PET-OMAD-S (machine-learned potential) predicts that HfCuGa [Immm] (remark: without LO-TO splitting) has a highest Γ-point phonon frequency of 259 cm^-1.
r2SCAN predicts that rhombohedral Li$_{7}$O$_{6}$Ta [R3] ((11$\bar{2}$0) in-plane biaxial strain of -1.5%) (remark: without LO-TO splitting) has a highest Γ-point phonon frequency of 770 cm^-1.
PET-MAD-S 1.6 (machine-learned potential) gives tetragonal BaGa$_{2}$In$_{2}$ [I4/mmm] ((110)-plane biaxial strain: +3.6%, cell clamped out of plane) (remark: without LO-TO splitting) a highest Γ-point phonon frequency of 171 cm^-1.
HSE06 predicts that full-Heusler AlMnNi$_{2}$ (remark: doubtful; without LO-TO splitting) has a highest Γ-point phonon frequency of 304 cm^-1.
r2SCAN gives cubic CoGeMn$_{2}$ [F$\bar{4}$3m] (uniaxially strained by +1.5% along [001]) (remark: without LO-TO splitting) a highest Γ-point phonon frequency of 275 cm^-1.
PBEsol gives CsRbMg3SiAs4 [P2] (+3% shear strain between [010] and [100]) (remark: without LO-TO splitting) a highest Γ-point phonon frequency of 371 cm^-1.
PBEsol gives cubic Cu$_{3}$N ((110) in-plane biaxial strain of +0.8%) (remark: without LO-TO splitting) a highest Γ-point phonon frequency of 680 cm^-1. Measurements on Cu3N (cubic anti-ReO3, Pm-3m) find a highest zone-centre phonon of 629.1 cm⁻¹ (film, FTIR reflectivity and transmissivity).
SevenNet-0 (machine-learned potential) predicts that tetragonal Cl$_{2}$HK [I4/mcm] (remark: without LO-TO splitting) has a highest Γ-point phonon frequency of 813 cm^-1.
SOGGA predicts that rhombohedral AsGa$_{2}$In$_{3}$Sb$_{4}$ [R3m] (uniaxially strained by -0.75% along [0001]) (remark: without LO-TO splitting) has a highest Γ-point phonon frequency of 241 cm^-1.
r2SCAN gives tetragonal BrClLi$_{2}$ [P$\bar{4}$m2] (at a pressure of 2 GPa) (remark: without LO-TO splitting) a highest Γ-point phonon frequency of 413 cm^-1.
PET-OMAD-S (machine-learned potential) predicts that Sn6CSi3 [R3m] (remark: without LO-TO splitting) has a highest Γ-point phonon frequency of 704 cm^-1.
PBEsol gives monoclinic Li$_{2}$S$_{3}$Si [Cc] (remark: without LO-TO splitting) a highest Γ-point phonon frequency of 586 cm^-1.